DFT results

DFT-LDA gives orthorhombic molybdenum hemicarbide (at p = 7.5 GPa) a lowest optical-branch frequency at the BZ center (negative for an imaginary mode) of 151.1 cm^-1.
DFT (PBE) predicts that IrTe2 (Pnnm) has a lowest optical-branch frequency at the BZ center (negative for an imaginary mode) of 74.11 cm^-1.
DFT-LDA gives InBNP (No. 156) a lowest optical-branch frequency at the BZ center (negative for an imaginary mode) of 36.14 cm^-1.
MACE-MPA-0 (machine-learned potential) gives LaRu<sub>2</sub>Ge<sub>2</sub> (No. 139) (under biaxial strain of +2% in the (110) plane) a lowest optical-branch frequency at the BZ center (negative for an imaginary mode) of 68.31 cm^-1.
DFT-LDA gives Sc2Ge2Te5 (P-3m1) a lowest optical-branch frequency at the BZ center (negative for an imaginary mode) of 38.67 cm^-1.
DFT-LDA gives 1T-titanium(IV) selenide (under biaxial strain of +0.75% in the (0001) plane) a lowest optical-branch frequency at the BZ center (negative for an imaginary mode) of 143.7 cm^-1.
DFT (PBE) predicts that CdIn2Se2Te2 (C2) has a lowest optical-branch frequency at the BZ center (negative for an imaginary mode) of 47.47 cm^-1.
DFT (PBEsol) gives hcp copper a lowest optical-branch frequency at the BZ center (negative for an imaginary mode) of 109.1 cm^-1.
PW91 gives rutile WO2 (P42/mnm) a lowest optical-branch frequency at the BZ center (negative for an imaginary mode) of 138.5 cm^-1.
DFT (PBEsol) predicts that Ti<sub>3</sub>SiO<sub>8</sub> (No. 65) has a lowest optical-branch frequency at the BZ center (negative for an imaginary mode) of -149.5 cm^-1, a mean electronic dielectric constant ε<sub>∞</sub> of 6.974 and a n<sub>∞</sub> (orientational average) of 2.641.
DFT-LDA predicts that ideal β-cristobalite germanium oxide has a lowest optical-branch frequency at the BZ center (negative for an imaginary mode) of -147.0 cm^-1, a mean electronic dielectric constant ε<sub>∞</sub> of 2.356, a n<sub>∞</sub> (orientational average) of 1.535 and an optical birefringence (extraordinary minus ordinary) of 0.000. When GeO2 (P42/mnm) is measured, the electronic permittivity is 4.4 (along c). When GeO2 (hexagonal, P3121) is measured, the size of the birefringence is 0.04. When GeO2 (quartz, P3121) is measured, the refractive index is 1.735.
PET-MAD-S 1.6+D3(BJ) (machine-learned potential) gives S (sulphur) (No. 154) (-1.5% uniaxial deformation along [1-100]) a lowest optical-branch frequency at the BZ center (negative for an imaginary mode) of 118.4 cm^-1.
GFN1-xTB (tight binding) gives GaAl<sub>4</sub>P<sub>5</sub> (No. 160) a lowest optical-branch frequency at the BZ center (negative for an imaginary mode) of 58.39 cm^-1.
r2SCAN meta-GGA gives ScAlN<sub>2</sub> (No. 123) (under biaxial strain of +0.8% in the (110) plane) a lowest optical-branch frequency at the BZ center (negative for an imaginary mode) of 75.62 cm^-1.
DFT (PBEsol) predicts that cinnabar-type mercuric selenide (+4.5% biaxial (10-10) strain at constant perpendicular cell length) has a lowest optical-branch frequency at the BZ center (negative for an imaginary mode) of 19.05 cm^-1.
DFT (PBE) gives SnO<sub>2</sub> (stannic oxide) (No. 20) a lowest optical-branch frequency at the BZ center (negative for an imaginary mode) of -64.41 cm^-1, a mean electronic dielectric constant ε<sub>∞</sub> of 3.010 and a n<sub>∞</sub> (orientational average) of 1.735. In the lab, SnO2 (P42/mnm) shows a refractive index of 2 (mean index). In the lab, SnO2 (rutile, P42/mnm) shows an electronic permittivity of 3.92 (low temperature).
DFT-LDA predicts that MoSeTe (No. 187) (under biaxial strain of +2% in the (0001) plane) has a lowest optical-branch frequency at the BZ center (negative for an imaginary mode) of 30.80 cm^-1.
Tersoff (force field) gives zinc blende SiGe (No. 216) (+1.5% biaxial (001) strain at constant perpendicular cell length) a lowest optical-branch frequency at the BZ center (negative for an imaginary mode) of 426.9 cm^-1.
SevenNet-l3i5 (machine-learned potential) predicts that Ti<sub>7</sub>NiSi<sub>8</sub> (No. 8) has a lowest optical-branch frequency at the BZ center (negative for an imaginary mode) of 60.56 cm^-1.
PET-MAD-S 1.6 (machine-learned potential) gives Al4PSb2As (Pmm2) a lowest optical-branch frequency at the BZ center (negative for an imaginary mode) of 64.54 cm^-1.
PET-OMat-S (machine-learned potential) predicts that InGaPAs (No. 160) (under biaxial strain of -1% in the (0001) plane) has a lowest optical-branch frequency at the BZ center (negative for an imaginary mode) of 53.53 cm^-1.
DFT-LDA predicts that Mn6IrNiN2 (P4/mmm) has a lowest optical-branch frequency at the BZ center (negative for an imaginary mode) of -92.86 cm^-1.
PET-OMat-S (machine-learned potential) predicts that AgIn (No. 123) has a lowest optical-branch frequency at the BZ center (negative for an imaginary mode) of 74.79 cm^-1.
PET-MAD-S 1.6 (machine-learned potential) predicts that InAlO3 (P63/mmc) (on the lattice of InGaO3) has a lowest optical-branch frequency at the BZ center (negative for an imaginary mode) of 93.48 cm^-1.
PET-OMat-S (machine-learned potential) gives Mn<sub>3</sub>Ru<sub>3</sub>Ge<sub>2</sub> (No. 38) a lowest optical-branch frequency at the BZ center (negative for an imaginary mode) of 56.71 cm^-1.
PET-OMat-S+D3(BJ) (machine-learned potential) gives SnSiC<sub>2</sub> (No. 186) a lowest optical-branch frequency at the BZ center (negative for an imaginary mode) of 85.55 cm^-1.
DFT (PBE) gives NiCO<sub>3</sub> (nickel(II) carbonate) (No. 167) a lowest optical-branch frequency at the BZ center (negative for an imaginary mode) of 208.9 cm^-1.
MACE-MPA-0 (machine-learned potential) predicts that CeYNi<sub>6</sub>B<sub>4</sub> (No. 191) has a lowest optical-branch frequency at the BZ center (negative for an imaginary mode) of -48.69 cm^-1.
DFT (PBEsol) gives Li2CdSb (Fm-3m) a lowest optical-branch frequency at the BZ center (negative for an imaginary mode) of 79.56 cm^-1.
DFT (PBEsol) predicts that InGa3N4 (P-4m2) (-1.2% biaxial strain in the (001) plane) has a lowest optical-branch frequency at the BZ center (negative for an imaginary mode) of 105.0 cm^-1.
DFT (PBEsol) gives Al<sub>2</sub>PSb (No. 160) a lowest optical-branch frequency at the BZ center (negative for an imaginary mode) of 69.25 cm^-1.
PET-OMat-S (machine-learned potential) gives GeSiO4 (Cmmm) (+2% uniaxial strain along [001]) a lowest optical-branch frequency at the BZ center (negative for an imaginary mode) of 171.2 cm^-1.